K2GeTe3 (No. 2)
functional: r2SCAN+rVV10
volume per atom: 37.3 Å3/atom

tetragonal scheelite bismuth orthovanadate
functional: r2SCAN+rVV10
heat of formation: -2.17 eV/atom

Ga3ZnTc5Si6 (No. 8)
functional: r2SCAN meta-GGA
volume per atom: 13.3 Å3/atom

KH3Cl4 (No. 160)
functional: r2SCAN+rVV10
density: 1.59 g/cm^3
energy relative to the most stable decomposition products: 32 meV/atom
atomisation energy per atom: 2.68 eV/atom

IrBr2F2 (No. 65)
functional: rev-vdW-DF2
heat of formation: -0.91 eV/atom

AlLa2O3N (No. 107)
functional: r2SCAN, static, by perturbation theory
static powder d_eff: 2.89 pm/V
static SHG d_max (parallel polarizations): 4.71 pm/V

BiGeSbO6 (No. 149)
functional: HSE06 hybrid DFT
volume per atom: 12.7 Å3/atom

Ru2SrP2 (No. 139)
functional: DFT (PBEsol)
phonon-limited resistivity along the most conductive direction at 300 K: 21.29 μΩ-cm
resistivity anisotropy ρ_max/ρ_min: 1.20
phonon-limited electrical resistivity at 77 K from the Ziman formula: 3.73 μΩ-cm
relative temperature coefficient of the electron-phonon resistivity, d(ln ρ)/dT, at 300 K: 0.38 % per K
Drude relaxation time at 300 K: 13.7 fs
Drude plasma frequency ωp from PBEsol: 3.86 eV

Sn4TlBa (No. 191)
functional: r2SCAN meta-GGA
electrical resistivity at 300 K: 33.3 μΩ-cm

Ni2Fe3Th (No. 191)
functional: r2SCAN meta-GGA
density: 9.63 g/cm^3
energy relative to the most stable decomposition products: 90 meV/atom
atomisation energy per atom: 4.99 eV/atom
DOS at the Fermi level: 0.83 per eV per atom

MoAs (P-6m2)
functional: a learned potential, on a structure that the potential relaxed and DFT didn't
MLIP-relaxed volume (no DFT relaxation): 15.94 Å3/atom
ΔEf with both energy and relaxation from an ML potential instead of DFT: -0.293 eV/atom
machine-learned force field energy above the hull of competing phases (MLFF-optimised geometry, not optimised by DFT): 24 meV/atom

Pb3TlRb2F9 (No. 157)
functional: r2SCAN meta-GGA
heat of formation: -2.54 eV/atom

PtGaAl (F-43m), wavelength: 532, thickness: 10
functional: PBE, for the best-conducting or the mean polarisation
lowest plasmon energy ħω_p (highest-conductivity or averaged polarization): 15.44 eV

NbNiGa (F-43m)
functional: r2SCAN+rVV10
magnetization M: 0.00 μB/atom

titanium(IV) oxysulfate (No. 85)
functional: r2SCAN+D4
volume per atom: 11.1 Å3/atom
experiment: TiO(SO4) (Pnma): volume = 12.95 Å³/atom (298 K, diffraction)

Ga2Pd3Ca (No. 191)
functional: r2SCAN meta-GGA
volume per atom: 17.8 Å3/atom

BaLa2SiN4 (I-42d)
functional: r2SCAN meta-GGA
magnetization M: 0.00 μB/atom

GeH3AsO6 (No. 173)
functional: r2SCAN+rVV10
volume per atom: 8.7 Å3/atom

bismuth thioiodide (No. 62)
functional: r2SCAN+rVV10
volume per atom: 34.0 Å3/atom
experiment: volume = 29.62 Å³/atom (diffraction)

Nb2CsHO5 (No. 33), without spin polarization
functional: r2SCAN meta-GGA
calculated Eg^dir: 2.77 eV

IrNiCa2N2 (No. 136)
functional: r2SCAN+rVV10
heat of formation: -0.80 eV/atom

Ag5NaAs (No. 129)
functional: r2SCAN+rVV10, from the Fermi surface
direction-averaged plasma frequency: 4.65 eV

Mo2VSiC (No. 63)
functional: r2SCAN meta-GGA
width of the photon-energy interval showing hyperbolic behaviour: 0.00 eV
chroma in the L*a*b* color space: 1
lightness index L*: 79
redness (a*): 0.00
yellowness (b*): -1
lowest principal plasma energy: 3.68 eV

monoclinic copper germanium sulphide
functional: an optimally tuned hybrid (PBE-based)
tuned fraction of short-range exact exchange: 24.8 %
quadratic spread of the Wannier function used to tune the functional: 3.22 Å²